Calculated properties

Calculations on a 2D slab of Ga2SeS with DFT-PBE yield a unit cell dimension a of 3.727 Å, a ⟨dNN⟩ of 2.429 Å and a thickness between the outermost atoms of 4.723 Å.
Calculations on TiMoNb3Ru5 (Pm) (+1% uniaxial strain along [100]) with DFT-PBE yield a unit cell dimension a of 6.974 Å, a lattice parameter b of 3.035 Å, a unit-cell parameter c of 7.389 Å, a volumetric mass density of 9.904 g/cm3, a ⟨dNN⟩ of 2.634 Å and a minimum first-shell coordination distance d_min of Mo of 2.561 Å.
Calculations on FeCoNi2 (Pmm2) (-2.4% biaxial strain in the (100) plane) with DFT-PBEsol yield a unit cell dimension a of 3.572 Å, a lattice parameter b of 3.423 Å, a unit-cell parameter c of 10.15 Å, a volumetric mass density of 9.314 g/cm3, a ⟨dNN⟩ of 2.399 Å and a minimum first-shell coordination distance d_min of Ni of 2.392 Å.
With DFT-PBEsol, we obtain for Zn2SeTe (P3m1) (at 6 GPa) a unit cell dimension a of 4.010 Å, a unit-cell parameter c of 6.620 Å, a volumetric mass density of 6.077 g/cm3, a ⟨dNN⟩ of 2.421 Å, a minimum first-shell coordination distance d_min of Zn of 2.374 Å and a d_max from Zn to its first coordination shell of 2.554 Å.
Calculations on InAl (R-3m) (at 2 GPa) with DFT-PBEsol yield a unit cell dimension a of 3.123 Å, a unit-cell parameter c of 14.46 Å, a volumetric mass density of 5.782 g/cm3, a ⟨dNN⟩ of 3.010 Å, a minimum first-shell coordination distance d_min of Al of 3.010 Å and a d_max from Al to its first coordination shell of 3.123 Å.
Calculations on ZnSnPAs (Pmm2) (+0.5% uniaxial strain along [010]) with DFT-PBE yield a unit cell dimension a of 4.123 Å, a lattice parameter b of 4.152 Å, a unit-cell parameter c of 5.787 Å, a volumetric mass density of 4.860 g/cm3, a ⟨dNN⟩ of 2.471 Å and a minimum first-shell coordination distance d_min of As of 2.481 Å.
Calculations on Mn2FeMoO6 (P1) with PBE+U yield a unit cell dimension a of 5.280 Å, a lattice parameter b of 5.310 Å and a unit-cell parameter c of 5.582 Å.
With DFT-PBEsol, we obtain for cubic perovskite CsHgF3 a unit cell dimension a of 4.579 Å, a volumetric mass density of 6.754 g/cm3, a ⟨dNN⟩ of 2.479 Å, a minimum first-shell coordination distance d_min of Cs of 3.238 Å and a d_max from Cs to its first coordination shell of 3.238 Å. In the lab, it shows a = 4.57 Å.
With DFT-PBEsol, we obtain for Ti7NiSi8 (Pm) a unit cell dimension a of 6.316 Å, a lattice parameter b of 3.626 Å, a unit-cell parameter c of 9.929 Å, a volumetric mass density of 4.520 g/cm3, a ⟨dNN⟩ of 2.443 Å and a ∠(a, c) of the conventional cell of 92.20 deg.
Calculations on Sn2S3Se (Imm2) (-0.75% biaxial strain in the (001) plane) with DFT-r2SCAN yield a unit cell dimension a of 7.369 Å, a lattice parameter b of 7.469 Å, a unit-cell parameter c of 10.61 Å, a volumetric mass density of 4.691 g/cm3, a ⟨dNN⟩ of 2.595 Å and a minimum first-shell coordination distance d_min of Sn of 2.574 Å.
With DFT-PBE, we obtain for K2Li2TeSe3 (P3m1) (at 0.5 GPa) a unit cell dimension a of 4.853 Å, a unit-cell parameter c of 11.38 Å, a volumetric mass density of 3.268 g/cm3, a ⟨dNN⟩ of 2.837 Å and an average of the 6 shortest interatomic distances from the K site of 3.205 Å.
Calculations on GaAlAs2 (Cm) (+2% biaxial strain in the (001) plane) with DFT-r2SCAN yield a unit cell dimension a of 15.19 Å, a lattice parameter b of 4.080 Å, a unit-cell parameter c of 9.432 Å, a volumetric mass density of 4.374 g/cm3, a ⟨dNN⟩ of 2.463 Å and a minimum first-shell coordination distance d_min of Al of 2.457 Å.
With DFT-PBEsol, we obtain for SiGe3O8 (Immm) (-3% biaxial strain in the (001) plane) a unit cell dimension a of 5.504 Å, a lattice parameter b of 5.982 Å, a unit-cell parameter c of 6.249 Å, a volumetric mass density of 6.036 g/cm3, a ⟨dNN⟩ of 1.791 Å and a minimum first-shell coordination distance d_min of O of 1.773 Å.
With DFT-PBE, we obtain for ZrMoS5 (Pm) (at 2 GPa) (remark: doubtful: the cell's symmetry or starting geometry may have kept it from a lower structure) a unit cell dimension a of 4.738 Å, a lattice parameter b of 4.511 Å, a unit-cell parameter c of 7.568 Å, a volumetric mass density of 3.568 g/cm3, a ⟨dNN⟩ of 2.367 Å and a minimum first-shell coordination distance d_min of Mo of 2.190 Å.
With DFT-PBE, we obtain for SnSi2O6 (C2) (-0.5% uniaxial strain along [100]) a unit cell dimension a of 9.316 Å, a lattice parameter b of 4.967 Å, a unit-cell parameter c of 5.776 Å, a volumetric mass density of 3.366 g/cm3, a ⟨dNN⟩ of 1.669 Å and a minimum first-shell coordination distance d_min of Sn of 1.951 Å.
Calculations on H2TaNbO6 (R3) with PBE+D3(BJ) yield a unit cell dimension a of 4.940 Å, a unit-cell parameter c of 14.83 Å, a volumetric mass density of 5.912 g/cm3 and a ⟨dNN⟩ of 1.620 Å.
Calculations on Pd2GeSi (Pmn21) (+1.5% biaxial strain in the (001) plane) with DFT-r2SCAN yield a unit cell dimension a of 3.515 Å, a lattice parameter b of 5.835 Å, a unit-cell parameter c of 6.123 Å, a volumetric mass density of 8.291 g/cm3, a ⟨dNN⟩ of 2.480 Å and a minimum first-shell coordination distance d_min of Ge of 2.523 Å.
With DFT-r2SCAN, we obtain for Ge2SeTe (Cm) (+2% biaxial strain in the (010) plane) a unit cell dimension a of 7.809 Å, a lattice parameter b of 4.027 Å, a unit-cell parameter c of 7.129 Å, a volumetric mass density of 5.485 g/cm3, a ⟨dNN⟩ of 2.676 Å and a minimum first-shell coordination distance d_min of Se of 2.634 Å.
Calculations on a 2D slab of NiO with DFT-PBEsol yield a unit cell dimension a of 3.773 Å, a ⟨dNN⟩ of 1.887 Å, a thickness between the outermost atoms of 0.040 Å, a minimum first-shell coordination distance d_min of O of 1.887 Å and a d_max from O to its first coordination shell of 1.887 Å.
With DFT-PBE, we obtain for Ni5S8 (C2/m) (+1% biaxial strain in the (001) plane) a unit cell dimension a of 10.22 Å, a lattice parameter b of 6.847 Å, a unit-cell parameter c of 7.653 Å, a volumetric mass density of 4.461 g/cm3, a ⟨dNN⟩ of 2.270 Å and a minimum first-shell coordination distance d_min of Ni of 2.217 Å.
Calculations on RuCoNi (Cm) (+1.2% biaxial strain in the (100) plane) with DFT-PBEsol yield a unit cell dimension a of 10.84 Å, a lattice parameter b of 2.576 Å, a unit-cell parameter c of 5.116 Å, a volumetric mass density of 10.45 g/cm3, a ⟨dNN⟩ of 2.497 Å and a minimum first-shell coordination distance d_min of Ni of 2.509 Å.
Calculations on HfTiO4 (P21) (-1.5% biaxial strain in the (001) plane) with DFT-PBEsol yield a unit cell dimension a of 4.859 Å, a lattice parameter b of 4.949 Å, a unit-cell parameter c of 5.163 Å, a volumetric mass density of 7.861 g/cm3, a ⟨dNN⟩ of 1.971 Å and a minimum first-shell coordination distance d_min of Hf of 2.005 Å. When unstrained HfTiO4 (Pbcn) is measured, the density is 7.21 g/cm³.
With r2SCAN+D3(BJ), we obtain for orthorhombic Sb2Se3 a unit cell dimension a of 12.00 Å, a lattice parameter b of 3.987 Å, a unit-cell parameter c of 11.53 Å, a volumetric mass density of 5.784 g/cm3, a ⟨dNN⟩ of 2.647 Å and a minimum first-shell coordination distance d_min of Se of 2.600 Å. Measurements on Sb2Se3 (Pnma) find a = 11.781, b = 3.977, c = 11.631 Å (powder X-ray diffraction, on the paper's own axes) and a density of 5.84 g/cm³ (orthorhombic).
With DFT-PBEsol, we obtain for 39R-SiC (+4.5% biaxial strain in the (0001) plane) a unit cell dimension a of 3.219 Å, a unit-cell parameter c of 97.39 Å, a volumetric mass density of 2.970 g/cm3, a ⟨dNN⟩ of 1.897 Å, a minimum first-shell coordination distance d_min of C of 1.895 Å and a d_max from C to its first coordination shell of 1.955 Å. Experiment gives unstrained SiC (33R, R3m) a = 3.08, c = 83.1 Å. Experiment gives unstrained SiC (α, P63mc) a density of 3.15 g/cm³ (single crystal, whisker).